NaGeIrO5 [C2/c]
functional: r2SCAN+rVV10
atomic volume: 11.8 Å3/atom

AgNaCs2Cl6 [I4/mmm]
functional: r2SCAN+rVV10
crystal density: 3.55 g/cm³
E_hull (compound itself excluded from the hull): 53 meV per atom
E_coh per atom: 2.96 eV per atom

ilmenite TiCdO3
functional: r²SCAN
calculated band gap: 3.50 eV
lab value: TiCdO3 (R-3): band gap 3.98 eV (film, 125.07 nm, UV-Vis transmission)

demartinite (K2SiF6) [P6_3mc]
functional: GGA-PBE
heat of formation: -3.14 eV per atom
lab value: K2SiF6 (Fm-3m): formation enthalpy -2956 kJ/mol (298 K)

IrSBr5 [P-1]
functional: r2SCAN+rVV10
calculated E_g (direct): 1.78 eV

NbK2HO3 [I4mm]
functional: HSE
calculated E_g (direct): 2.90 eV

U2CaRbSe4 [R-3m]
functional: GGA-PBE
heat of formation: -1.31 eV per atom

HfCo8 [I4/mmm]
functional: r²SCAN
net spin moment: 1.39 Bohr magnetons per atom

BeCsF3 [Ama2]
functional: r2SCAN0
heat of formation: -3.46 eV per atom

Ga6Cu11La2 [R-3m]
functional: GGA-PBE
atomic volume: 15.5 Å3/atom

Cd(NH3)I2 [R3m]
functional: optB86b-vdW
layer exfoliation energy: 35.5 meV/Å^2

BeReWC2 [R-3m]
functional: r²SCAN
atomic volume: 9.6 Å3/atom